Formula, Space group, Case, experiment, Method, Remark, Result
CdHgTe2, P-4m2, -, -, PET-OMAD-S (machine-learned potential), -, bulk modulus 39 GPa
SiC, No. 194, -, -, PBE+D3, doubtful: it includes the strain energy of another functional's geometry, energy relative to the wurtzite structure 783.8 meV/atom
TaZr2NbN4, No. 187, -, -, r²SCAN, -, calculated band gap 0.00 eV
WMoN, I41md, -, -, optB88-vdW, -, density of states within about 0.2 eV of the Fermi level 0.644 states/eV per atom
TiCuAl2, No. 187, -, -, PBEsol, doubtful, phonon-limited resistivity at 300 K 18.5 μΩ cm
cubic LuH2, -, -, -, PBEsol, doubtful, shear modulus (Hill average) 64.90 GPa; Young's modulus (Hill average) 159.6 GPa; elastic constant C11 159.7 GPa; elastic constant C12 67.65 GPa; Poisson's ratio (Hill average) 0.230; longitudinal speed of sound in a polycrystal 4.386 km/s
half-Heusler LiZnAs, F-43m, -, -, PBEsol, -, bulk modulus 60 GPa
α-Zr2N2S, -, -, "Zr2N2S (P63/mmc): optical gap 2.9 eV (film, nanostructure, 99 nm, ellipsometry)", HSE06, -, calculated band gap 1.48 eV
cubic BAs, F-43m, -, "shear modulus 128 GPa (zinc blende, single crystal, from measured elastic constants), Young's modulus 388 GPa (cubic, single crystal), C11 285 GPa (cubic, single crystal, 298 K), C12 79.5 GPa (zinc blende, single crystal, from C11 and literature bulk modulus), C44 173 GPa (single crystal, 295 K, picosecond interferometry)", PBEsol, -, hole mass (harmonic mean over directions) 0.229 m_e; shear modulus (Hill average) 127.8 GPa; Young's modulus (Hill average) 294.4 GPa; elastic constant C11 276.7 GPa; elastic constant C12 72.91 GPa; elastic constant C44 148.7 GPa
TiAgPt2, No. 187, -, -, PET-OMat-S (machine-learned potential), -, volume 16.2 Å³ per atom
ZrSi2N3, No. 164, -, -, PBEsol, -, volume 9.2 Å³ per atom
SrSi2, No. 141, at the lattice parameters of LaSi2, -, r²SCAN, -, density of states within about 0.2 eV of the Fermi level 0.243 states/eV per atom
Ta2WN3, P-6, -, -, MACE-MPA-0 (machine-learned potential), -, elastic constant C11 319.9 GPa; elastic constant C12 393.8 GPa; elastic constant C13 230.0 GPa; elastic constant C33 476.2 GPa; elastic constant C44 78.52 GPa
CaMg2N2, No. 164, -, -, MS2, -, hole mass (harmonic mean over directions) 0.482 m_e
RbSe3Cl, No. 160, -, -, HSE06@PBE, -, calculated band gap 1.89 eV
ZrSnS4, I-4, -, -, HSE03, -, calculated smallest direct gap 2.353 eV
double perovskite Cs2AgInBr6, No. 225, -, -, PET-OMAD-S (machine-learned potential), -, longitudinal speed of sound in a polycrystal 2.860 km/s; transverse speed of sound in a polycrystal 1.437 km/s; elastic Debye temperature 150.3 K
HgTe, F-43m, -, "longitudinal speed of sound 2.76 km/s (298 K), Debye temperature 141.5 K", PBEsol, -, longitudinal speed of sound in a polycrystal 2.779 km/s; transverse speed of sound in a polycrystal 1.337 km/s; elastic Debye temperature 137.4 K
AlB3N4, No. 115, -2.25% equibiaxial strain in (100), -, PBEsol, -, lattice constant c 7.601 Å; density 3.605 g/cm³; mean distance to the nearest neighbour 1.595 Å; shortest distance from Al to its first shell of neighbours 1.791 Å; longest distance from Al to its first shell of neighbours 1.804 Å; strain normal to the (100) plane 0.731 %
D022 TiAl3, I4/mmm, -, "density 3.36 g/cm³, a = 3.854, c = 8.584 Å (DO22, powder diffraction)", PBEsol, -, density 3.435 g/cm³; mean distance to the nearest neighbour 2.698 Å; lattice constant a 3.816 Å; lattice constant c 8.555 Å; mean distance from the Ti site to its 12 nearest neighbours 2.810 Å
MgHgSeTe, No. 160, -, -, r²SCAN, -, electron effective mass 0.08 electron masses
GaAlN2, P3m1, -2.4% biaxial strain in the (0001) plane, -, optB88-vdW, -, volume 10.8 Å³ per atom
hexagonal ReB2, P63/mmc, at 12 GPa, -, PBE, -, density of states within about 0.2 eV of the Fermi level 0.211 states/eV per atom
TiWC, No. 119, -, -, r²SCAN, -, formation energy -0.43 eV per atom
alpha-LiAlO2, R-3m, -, -, PBE0@PBE, -, calculated band gap 9.05 eV
B4 ZnO, -, at 12 GPa, "ZnO (P63mc) at ambient pressure: shear modulus 45.5 GPa (single crystal, 298 K), Young's modulus 123 GPa, C12 121.1 GPa (single crystal, 300 K), C13 105.1 GPa (single crystal), C33 211 GPa; ZnO (zincite, P63mc) at ambient pressure: C11 209.7 GPa (single crystal, 298 K)", PET-OMAD-S (machine-learned potential), -, shear modulus (Hill average) 26.87 GPa; Young's modulus (Hill average) 77.08 GPa; elastic constant C11 232.3 GPa; elastic constant C12 183.6 GPa; elastic constant C13 167.2 GPa; elastic constant C33 258.3 GPa
IrRhPt2, P3m1, -, -, PBEsol, without LO-TO splitting, highest zone-center phonon 228 cm⁻¹
beta-PdCu, -, +1.5% equibiaxial strain in (110), -, r²SCAN, doubtful, density of states within about 0.2 eV of the Fermi level 0.568 states/eV per atom
TiNbAl2, No. 119, -, -, PBEsol, -, volume 16.2 Å³ per atom
MgHgSe2, P-4m2, on the lattice of MgCdSe2, -, PBEsol, -, mean distance to the nearest neighbour 2.582 Å; mean distance from the Hg site to its 4 nearest neighbours 2.648 Å
RbICl2, No. 166, at the lattice parameters of CsICl2, -, PBEsol, -, electron effective mass 0.87 electron masses
beta-cristobalite SiO2, No. 122, -, SiO2 (P42/mnm): highest zone-centre phonon 966.2 cm⁻¹ (Raman), PBEsol, without LO-TO splitting, highest zone-center phonon 1110 cm⁻¹